{"compound": "rhombohedral indium monoselenide", "system": "Ge atom occupying an In lattice site (site 1 of 2), 1-in-14 replacement", "method": "PBE+D3(BJ)", "remark": "doubtful", "total magnetic moment per cell [μ_B]": 0.407, "largest single-site spin moment (m_max) [μ_B]": 0.047}
{"compound": "orthorhombic PtPdGe2", "space_group": "Pmn21", "system": "neutral Pd vacancy, 32-atom host supercell, chemical potentials taken from the elemental phases", "method": "r²SCAN", "remark": "doubtful: it includes the strain energy of another functional's geometry", "E_form [eV]": 1.5}
{"compound": "rhombohedral TaCu", "space_group": "R-3m", "method": "GGA-PBE", "formation enthalpy [eV atom⁻¹]": 0.3}
{"compound": "monoclinic HfSi3O8", "space_group": "C2/m", "system": "N atom occupying an O lattice site (site 2 of 3), dopant: N, 12.5%", "method": "WC", "total magnetic moment per cell [μ_B]": 1, "largest single-site spin moment (m_max) [μ_B]": 0.650}
{"compound": "tetragonal Zn5S3Se2", "space_group": "I-4m2", "system": "Bi atom occupying a Zn lattice site (next to 4 S), 1-in-25 replacement", "method": "PBEsol+D3(BJ)", "remark": "doubtful: the moment doesn't fit the electron count, so bands are partly filled on this k-mesh", "total magnetic moment per cell [μ_B]": 0.751, "largest single-site spin moment (m_max) [μ_B]": 0.397}
{"compound": "CdI2-type platinum dioxide", "system": "free-standing 2D crystal, 1-layer slab", "method": "HSE06@PBE", "E_vac − E_CBM [eV]": 4.8}
{"compound": "molybdenum diselenide (MoSe2)", "system": "free-standing 2D crystal, in-plane strain ε_xx = ε_yy = -1%", "method": "vdW-DF2", "VBM depth below vacuum [eV]": 5.6}
{"compound": "matlockite-type BaFCl", "space_group": "P4/nmm", "experiment": "volume 23.56 Å³/atom (diffraction)", "method": "SevenNet-l3i5+D3(BJ) (machine-learned potential)", "mean atomic volume [Å³/atom]": 24}
{"compound": "B27 titanium monosilicide", "system": "neutral antisite Ti on the Si sublattice, 32-atom supercell, Ti-rich conditions", "method": "GGA-PBEsol", "remark": "doubtful: it includes the strain energy of another functional's geometry", "E_form [eV]": 1.1}
{"compound": "orthorhombic Ga2AlSb3", "space_group": "C2221", "system": "(110) surface, film 17.4 angstroms in thickness", "method": "r2SCAN+D3(BJ)-ATM", "remark": "doubtful: it includes the strain energy of another functional's geometry", "surface energy per unit area [J m⁻²]": 1.1}
{"compound": "tetragonal Mo5B2Si", "space_group": "I4/mcm", "experiment": "a = 6.013, c = 11.03 Å (D81)", "method": "GGA-PBEsol", "lattice constant a [Å]": 5.997, "unit-cell edge length c [Å]": 11.02}
{"compound": "CsCl-type ruthenium monosilicide", "system": "(110) surface, film 12.5 angstroms in thickness", "method": "LDA", "remark": "doubtful", "density of states within about 0.2 eV of the Fermi energy [states/eV per atom]": 0.344}
{"compound": "orthorhombic GeSiO4", "space_group": "Cmmm", "system": "(010) surface, film 12.3 angstroms in thickness", "method": "GGA-PBEsol", "E_vac − E_CBM [eV]": 5.4}
{"compound": "C", "space_group": "Fd-3m", "experiment": "band gap 5.47 eV (diamond II)", "method": "HSE06@PBE", "computed width of the largest electronic gap close to E_F [eV]": 5.307, "computed E_LUMO − E_HOMO [eV]": 5.307}
{"compound": "tetragonal HfWO4", "space_group": "P4/mmm", "method": "PET-OMat-S (machine-learned potential)", "mean atomic volume [Å³/atom]": 11}
{"compound": "monoclinic gallium(III) sulfide", "experiment": "band gap 3.2 eV", "method": "PBE0@PBE", "computed VBM–CBM gap [eV]": 3.7}
{"compound": "monoclinic Li3InCo2O6", "space_group": "C2/m", "method": "GGA-PBEsol", "remark": "doubtful", "direction-averaged hole mass m_h (harmonic mean) [m_0]": 4.192}
{"compound": "monoclinic Ba2Mg3HfZrCo2", "space_group": "Pm", "method": "r²SCAN", "remark": "doubtful: it includes the strain energy of another functional's geometry", "ΔE_mix vs. P2/m Ba2Mg3Zr2Co2 and P2/m Ba2Mg3Hf2Co2 [meV/atom]": 0.476}
{"compound": "trigonal BeZnO2", "space_group": "P3m1", "system": "Bi atom occupying a Zn lattice site (site 1 of 3), 1-in-12 replacement", "method": "HSE", "remark": "doubtful", "total magnetic moment per cell [μ_B]": 0.500, "largest single-site spin moment (m_max) [μ_B]": 0.131}
{"compound": "monoclinic CdSnI3Br", "space_group": "Cm", "system": "free-standing 2D crystal, 1-layer slab", "method": "LDA", "remark": "doubtful: it includes the strain energy of another functional's geometry", "formation enthalpy [eV atom⁻¹]": -0.8}
{"compound": "trigonal Zn6S5Se", "space_group": "P3m1", "system": "neutral Zn vacancy (site 2 of 6), 36-atom host supercell, chemical potentials taken from the elemental phases", "method": "PET-OMat-S (machine-learned potential)", "E_form [eV]": 2.9}
{"compound": "trigonal Ti2W2AlC3", "space_group": "P3m1", "method": "GGA-PBE", "density of states within about 0.4 eV of the Fermi energy [states/eV per atom]": 0.297}
{"compound": "monoclinic Mo2WSe3Te3", "space_group": "Cm", "method": "LDA", "remark": "doubtful: it includes the strain energy of another functional's geometry", "formation enthalpy [eV atom⁻¹]": -0.4}
{"compound": "Ni3AgCu2Sn2", "space_group": "Cmmm", "system": "neutral Sn vacancy (site 1 of 2), 32-atom cell", "method": "GGA-PBE", "density of states within about 0.4 eV of the Fermi energy [states/eV per atom]": 0.559}
{"compound": "Li9Bi2Sb", "space_group": "Immm", "system": "(001) surface, 7.0 Å film", "method": "PET-MAD-S 1.6 (machine-learned potential)", "surface energy per unit area [J m⁻²]": 0.6}
{"compound": "monoclinic Ag4GeCS6", "space_group": "Cm", "method": "SevenNet-0 (machine-learned potential)", "B_0 [GPa]": 11}
{"compound": "orthorhombic Cs2PtCl3F3", "space_group": "Fmm2", "method": "LDA", "remark": "doubtful", "direction-averaged hole mass m_h (harmonic mean) [m_0]": 2.360}
{"compound": "monoclinic SiGe", "space_group": "C2/m", "system": "(001) surface, 13.4 Å slab, dangling bonds saturated with H", "method": "r²SCAN", "VBM depth below vacuum [eV]": 4.9}
{"compound": "orthorhombic HZO (HfZrO4)", "space_group": "Cmmm", "system": "Ti atom occupying a Zr lattice site, 1-in-4 replacement", "method": "HSE", "computed width of the largest electronic gap close to E_F [eV]": 4.319, "computed E_LUMO − E_HOMO [eV]": 4.319}
{"compound": "monoclinic GaAl5N6", "space_group": "Cm", "system": "neutral Al interstitial, 24-atom host supercell, chemical potentials taken from the elemental phases", "method": "SCAN", "remark": "doubtful: it includes the strain energy of another functional's geometry", "E_form [eV]": 7.0}
{"compound": "zinc-blende CdS", "space_group": "F-43m", "method": "PET-MAD-S 1.6 (machine-learned potential)", "Γ-point frequency of the computational cell's topmost phonon branch [cm^-1]": 290.4}
{"compound": "ScPdZnAl", "space_group": "F-43m", "system": "(110) surface, 11.3 Å film", "method": "PET-OMAD-S (machine-learned potential)", "surface energy per unit area [J m⁻²]": 1.3}